First-principles data

compound  symmetry  case  measured  method  remark  volume [Å³ per atom]
PbCdSe2  No. 99  -  -  rev-vdW-DF2  -  27.7
BeSO4  I-4  -  volume = 11.59 Å³/atom (diffraction)  LAK  -  11.5
Ca5As3H  No. 193  +2% biaxial strain in the (0001) plane  -  MACE-MPA-0+D3(BJ) (machine-learned potential)  -  22.9
Ge11Sn  No. 8  -  -  GFN1-xTB (tight binding)  -  24.9
Ti2N2O  No. 36  -  -  r2SCAN meta-GGA  -  16.4
RhAuPb4  No. 97  +0.8% uniaxial strain along [110]  -  PET-OMAD-S (machine-learned potential)  -  23.4
CsNaPb2Br6  P4/mmm  -  -  PET-MAD-S 1.6 (machine-learned potential)  -  41.2
Ta4AlSiC2  Pm  at 20 GPa  -  DFT (PBE)  -  12.9
Hf3Mo3Sn2  No. 155  +1.2% biaxial strain in the (11-20) plane  -  DFT (PBEsol)  -  18.5
ZrVS4  No. 187  -  -  PBE+D3(BJ)  -  19.0
BaAu2  No. 191  -  volume = 27.44 Å³/atom (diffraction)  DFT (PBE)  -  29.1
Co3NiSi8  No. 65  -2% uniaxial strain along [010]  -  DFT (PBEsol)  -  12.5
RuVO4  No. 65  -  -  DFT (PBEsol)  -  9.9
TiSi5N8  I-4  -  -  DFT-LDA  -  9.9
2H-WTe2  No. 194  -  -  rev-vdW-DF2  -  25.5
HgZn5S6  No. 156  -  -  MACE-MPA-0+D3(BJ) (machine-learned potential)  -  20.4
AuMgPt4  No. 174  -  -  SevenNet-0 (machine-learned potential)  -  16.1
ordered GaSe0.875S0.125  No. 6  -  -  rev-vdW-DF2  -  24.5
SrTiO3  No. 38  +3% uniaxial strain along [001]  unstrained SrTiO3 (Pm-3m): volume = 11.85 Å³/atom (diffraction)  r2SCAN meta-GGA  -  12.2
ZnMnTe2  No. 12  -  -  MACE-MPA-0 (machine-learned potential)  -  24.2
wurtzite InAs  -  -  InAs (F-43m): volume = 27.79 Å³/atom (diffraction)  BLYP  -  31.9
RbMg2AsSe  No. 119  -  -  DFT (PBEsol)  doubtful  31.8
Ca2FeSbO6  No. 11  +3% biaxial strain in the (100) plane  -  MACE-MPA-0 (machine-learned potential)  not the ground state  12.6
Al3Nb3As8  No. 174  -  -  DFT (PBEsol)  -  23.0